Computed values

We ran DFT-r2SCAN on a two-dimensional crystal of ZrTe2 (P-3m1) (2 layers) and found that its work function is 5.00 eV.

When the (010) surface plane of h-TiAl2 (18.1 Å film) is calculated with DFT-PBEsol, the work function is 4.33 eV.

We ran DFT-r2SCAN on the (11-20) surface of Ca2N (R-3m) (5.3 Å film) and found that its work function is 2.36 eV. In the lab, Ca2N (R-3m) shows a work function of 2.6 eV (photoemission).

When the (100) surface plane of MnP-type NiSi (Pnma) (7.7 Å film) is calculated with DFT-PBEsol, the work function is 4.90 eV. When NiSi (Pnma) is measured, the work function is 4.84 eV.

We ran DFT-r2SCAN on the (100) surface plane of LaIrSi3 (I4mm) (6.4 Å film) and found that its work function is 4.00 eV.

When the (11-20) surface of γ-MoC (P-6m2) (7.2 Å film) is calculated with DFT-PBE, the work function is 3.89 eV. Experiment gives MoC (phase not stated) a work function of 3.8 eV.

When the (010) surface of WMoGeSi3 (Amm2) (4.6 Å film) is calculated with DFT-PBE, the work function is 4.37 eV.

We ran DFT-PBEsol on the (100) surface plane of In2GaNSb2 (I-4m2) (6.1 Å film) (remark: doubtful: the cell's symmetry or starting geometry may have kept it from a lower structure) and found that its work function is 4.49 eV.

We ran DFT-r2SCAN on the (100) surface plane of LuNi2B2C (I4/mmm) (3.5 Å film) and found that its work function is 4.59 eV.

When the (010) surface plane of FeNiB2 (P21/m) (9.1 Å film) is calculated with DFT (LDA), the work function is 5.43 eV.

We ran DFT-PBE on the (11-20) surface plane of Sr2N (R-3m) (3.8 Å film) and found that its work function is 1.79 eV.

We ran vdW-DF on the (110) surface plane of B2 TiCo (6.3 Å film) and found that its work function is 3.75 eV.

When the (111) surface plane of L12 TaCo3 (10.4 Å film) is calculated with RPBE, the work function is 4.77 eV.

We ran vdW-DF2 on the (11-20) surface plane of RuCo3Ni2 (P3m1) (7.6 Å film) and found that its work function is 4.28 eV.

When a two-dimensional crystal of HfSnS2Se2 (Pm) (1 layer) is calculated with PBE+D3(BJ) (remark: doubtful), the work function is 5.80 eV.

We ran DFT-PBEsol on the (001) surface of MnP-type WP (Pnma) (9.4 Å film) and found that its work function is 4.89 eV.

We ran DFT-r2SCAN on a thin (10-10)-oriented layer of MoP (about 14 Å thick, with As for the outermost P) and found that its work function is 4.69 eV.

When the (010) surface of MnP-type PdGe (Pnma) (3.5 Å film) is calculated with DFT-PBEsol, the work function is 4.80 eV.

We ran DFT-PBEsol on the (100) surface plane of FeB-type HfSi (13.8 Å film) and found that its work function is 2.48 eV.

When the (100) surface plane of IrCo6 (C2/m) (12.4 Å film) is calculated with DFT-PBE, the work function is 4.32 eV.

When the (100) surface of ScCo2Si2 (I4/mmm) (7.5 Å film) is calculated with DFT-PBEsol, the work function is 4.53 eV.

When a sheet of HfTe5 (Cmcm) (2 layers) is calculated with PBE+D3(BJ), the work function is 4.38 eV.

We ran DFT-PBEsol on the (11-20) surface of WC-type MoN (P-6m2) (5.7 Å film) and found that its work function is 4.41 eV. Measurements on MoN (phase not stated) find a work function of 5.33 eV (capacitor top electrode material).

We ran PBE+rVV10L on Si incorporated on the As sublattice (Si_As) (6-fold site) in a sheet of As2Te3 (1 in 12) and found that its work function is 4.43 eV.

We ran DFT-PBE on the (100) surface of ZrTiSi2 (Pmn21) (5.6 Å film) and found that its work function is 3.87 eV.

When the (110) surface of rock-salt TiN (Fm-3m) (10.4 Å film) is calculated with DFT-PBEsol, the work function is 3.22 eV. In the lab, TiN (Fm-3m) shows a work function of 4.7 eV.

We ran DFT-PBE on the (010) surface of TiSi (Cmmm) (6.3 Å film) and found that its work function is 3.56 eV.

We ran DFT-PBEsol on a thin (001)-oriented layer of CdO (about 12 Å thick, with Zn for the outermost Cd) (remark: doubtful) and found that its work function is 5.91 eV.

We ran DFT-PBE on the (001) surface plane of MgMnGe (P4/nmm) (12.9 Å film) and found that its work function is 3.02 eV.

When the (100) surface plane of Re2RuPtSi2 (Pmn21) (7.9 Å film) is calculated with DFT-PBEsol, the work function is 5.07 eV.

We ran vdW-DF2 on a thin (111)-oriented layer of Mo (about 8 Å thick) and found that its work function is 3.85 eV.

We ran DFT-PBEsol on the (010) surface plane of Fe3Co2 (Fmmm) (3.9 Å film) and found that its work function is 4.91 eV.